Benchmark for Sr2LuRuO6 (P21/c)

Volume
- calculated, DFT (PBE): 13.64 Å³/atom
- calculated, hybrid DFT (HSE06): 13.29 Å³/atom
- calculated, DFT (r2SCAN): 13.34 Å³/atom
- experiment: 13.36 Å³/atom (diffraction)

Curie-Weiss temperature
- calculated, DFT (r2SCAN): -219 K
- experiment: -353 K